Calculated properties

At the DD-r2SCANH with spin-orbit coupling level, CsInBr3 [#87] shows a calculated E_gap of 1.82 eV.
According to r2SCAN, B2 RhGa [#221] has a calculated E_gap of 0.00 eV.
According to r2SCAN+U, Pb2FeVO6 [#107] has a calculated E_gap of 1.01 eV.
According to HSE06, M'-type YTaO4 has a calculated E_gap of 5.69 eV. Experimentally, it has an optical gap of 5.1 eV (at an unstated temperature, from absorption and luminescence, on a powder).
At the r2SCAN level, CuGeTeCl [#156] shows a calculated E_gap of 1.03 eV.
According to r2SCAN, ReOCl3 [#12] has a calculated E_gap of 0.00 eV.
At the HSE06 level, LiSrTaO4 [#129] shows a calculated E_gap of 3.63 eV.
At the PBE level, LiLaH3 [#221] shows a calculated E_gap of 0.00 eV.